Calculated properties

GGA-PBEsol run on Cr2CN in R-3m, FM finished: a-axis lattice constant = 2.862 Å, cell length c = 14.10 Å, ρ_calc = 6.476 g/cm3, average nearest-neighbor distance ⟨d_NN⟩ = 2.016 Å
GGA-PBEsol run on hexagonal rubidium magnesium trifluoride in P63/mmc, +1.2% (0001) biaxial strain finished: a-axis lattice constant = 5.899 Å, cell length c = 14.14 Å, ρ_calc = 3.899 g/cm3, average nearest-neighbor distance ⟨d_NN⟩ = 2.186 Å, minimum first-shell coordination distance d_min of Rb = 2.870 Å, distance from rubidium to the furthest atom in its first coordination sphere = 3.048 Å; vs measured: unstrained RbMgF3 (6-layer polytype, P63/mmc): a = 5.837, c = 14.209 Å (single crystal, 301 K, single-crystal X-ray diffraction)
GGA-PBE run on Sn4Pb4CuAu in C2 finished: a-axis lattice constant = 6.815 Å, cell parameter along the b axis = 11.90 Å, cell length c = 6.723 Å, ρ_calc = 9.525 g/cm3, average nearest-neighbor distance ⟨d_NN⟩ = 2.854 Å, interaxial angle β in the conventional cell = 90.15 degrees
GGA-PBE run on ZnCdO2 in Pmc21 finished: a-axis lattice constant = 3.440 Å, cell parameter along the b axis = 6.071 Å, cell length c = 5.579 Å, ρ_calc = 5.979 g/cm3, average nearest-neighbor distance ⟨d_NN⟩ = 2.057 Å, minimum first-shell coordination distance d_min of Cd = 2.214 Å
rev-vdW-DF2 run on MoWO6 in Amm2, -1.5% (001) biaxial strain finished: a-axis lattice constant = 3.707 Å, cell parameter along the b axis = 3.721 Å, cell length c = 14.65 Å, ρ_calc = 6.173 g/cm3, average nearest-neighbor distance ⟨d_NN⟩ = 1.802 Å, minimum first-shell coordination distance d_min of W = 1.712 Å
GGA-PBE run on Ga2AsSb in Pmc21, uniaxial strain ∥ [100]: +1% finished: a-axis lattice constant = 4.265 Å, cell parameter along the b axis = 7.279 Å, cell length c = 6.941 Å, ρ_calc = 5.181 g/cm3, average nearest-neighbor distance ⟨d_NN⟩ = 2.548 Å, minimum first-shell coordination distance d_min of As = 2.494 Å
GGA-PBE run on SnZn2Se2Te in P3m1, under 1.5 GPa pressure finished: a-axis lattice constant = 4.058 Å, cell length c = 11.12 Å, ρ_calc = 5.602 g/cm3, average nearest-neighbor distance ⟨d_NN⟩ = 2.597 Å, average Zn-site bond length (6 nearest neighbors) = 2.997 Å
GGA-PBE run on NiVB2 in Pnma finished: a-axis lattice constant = 5.851 Å, cell parameter along the b axis = 3.020 Å, cell length c = 7.885 Å
GGA-PBEsol run on VNbO4 in Cmmm, -3% uniaxial strain along [100] finished: a-axis lattice constant = 6.372 Å, cell parameter along the b axis = 6.624 Å, cell length c = 3.016 Å, ρ_calc = 5.423 g/cm3, average nearest-neighbor distance ⟨d_NN⟩ = 1.959 Å, minimum first-shell coordination distance d_min of Nb = 1.956 Å
GGA-PBE run on V2TiHfO8 in Cmm2 finished: a-axis lattice constant = 6.526 Å, cell parameter along the b axis = 6.651 Å, cell length c = 6.045 Å, ρ_calc = 5.775 g/cm3, average nearest-neighbor distance ⟨d_NN⟩ = 1.897 Å, minimum first-shell coordination distance d_min of V = 1.798 Å
GGA-PBEsol run on Nb2BiAuO6 in Pmm2 finished: a-axis lattice constant = 3.666 Å, cell parameter along the b axis = 7.601 Å, cell length c = 4.653 Å, ρ_calc = 8.808 g/cm3, average nearest-neighbor distance ⟨d_NN⟩ = 2.055 Å
PBE+D3(BJ) run on In2TeSe in R3m, -4.5% biaxial strain in the (0001) plane finished: a-axis lattice constant = 3.995 Å, cell length c = 26.23 Å, ρ_calc = 5.993 g/cm3, average nearest-neighbor distance ⟨d_NN⟩ = 2.721 Å, minimum first-shell coordination distance d_min of Te = 2.794 Å, distance from tellurium to the furthest atom in its first coordination sphere = 2.794 Å
GGA-PBEsol run on CdPbSe2 in R3m, under 1 GPa pressure finished: a-axis lattice constant = 4.291 Å, cell length c = 24.14 Å, ρ_calc = 6.181 g/cm3, average nearest-neighbor distance ⟨d_NN⟩ = 2.689 Å, minimum first-shell coordination distance d_min of Se = 2.616 Å, distance from selenium to the furthest atom in its first coordination sphere = 2.849 Å
GGA-PBE run on NiFeB in Amm2, uniaxial strain ∥ [001]: +1.5% finished: a-axis lattice constant = 4.201 Å, cell parameter along the b axis = 7.074 Å, cell length c = 7.233 Å, ρ_calc = 7.747 g/cm3, average nearest-neighbor distance ⟨d_NN⟩ = 2.133 Å, minimum first-shell coordination distance d_min of Fe = 2.149 Å
r²SCAN run on ZnMg2O3 in P-3m1, +1.2% (0001) biaxial strain finished: a-axis lattice constant = 3.027 Å, cell length c = 14.53 Å, ρ_calc = 4.666 g/cm3, average nearest-neighbor distance ⟨d_NN⟩ = 2.119 Å, minimum first-shell coordination distance d_min of O = 2.109 Å, distance from oxygen to the furthest atom in its first coordination sphere = 2.145 Å
PBE+D3(BJ) run on Mo3ZrSe3Te5 in Pm finished: a-axis lattice constant = 6.391 Å, cell parameter along the b axis = 3.362 Å, cell length c = 13.05 Å, ρ_calc = 7.476 g/cm3, average nearest-neighbor distance ⟨d_NN⟩ = 2.647 Å, interaxial angle β in the conventional cell = 96.41 degrees